Sr2Mg(BO3)2 (C2/m): theory against experiment

### Volume
| source | value | notes |
|---|---|---|
| expt. | 11.35 Å³/atom | 113 K, diffraction |
| GGA-PBE | 11.69 Å³/atom | calculated |
| GGA-PBEsol | 11.19 Å³/atom | calculated |
| HSE06+D3 | 10.99 Å³/atom | calculated |
| SevenNet-l3i5 (machine-learned potential) | 11.72 Å³/atom | calculated |
| WC | 11.27 Å³/atom | calculated |
| PET-OMat-S (machine-learned potential) | 11.7 Å³/atom | calculated |
| r²SCAN+D3(BJ)-ATM | 11.2 Å³/atom | calculated |
| MACE-MPA-0 (machine-learned potential) | 11.78 Å³/atom | calculated |
| PET-MAD-S 1.6 (machine-learned potential) | 11.29 Å³/atom | calculated |
| MACE-MPA-0+D3(BJ) (machine-learned potential) | 11.48 Å³/atom | calculated |
| r²SCAN | 11.31 Å³/atom | calculated |
| r²SCAN+rVV10 | 11.17 Å³/atom | calculated |

### Band gap
| source | value | notes |
|---|---|---|
| expt. | 7.21 eV | optical gap, single crystal, UV cut-off edge in transmission |
| r²SCAN+D3(BJ)-ATM | 5.50 eV | calculated |
| HSE06 | 6.52 eV | calculated |
| PBEsol+D3(BJ) | 4.66 eV | calculated |
| GW (G₀W₀@r²SCAN) | 7.88 eV | calculated |
| GGA-PBEsol | 4.69 eV | calculated |
| DD-RSH-CAM with spin-orbit coupling | 8.61 eV | calculated |
| mBJ | 6.48 eV | calculated |
| r²SCAN | 5.45 eV | calculated |
| GGA-PBE | 4.61 eV | calculated |
| HSE06@PBE | 6.38 eV | calculated |
| RPBE | 4.82 eV | calculated |
| r²SCAN+rVV10 | 5.46 eV | calculated |
| PBE0@PBE | 7.42 eV | calculated |
| TASK | 6.74 eV | calculated |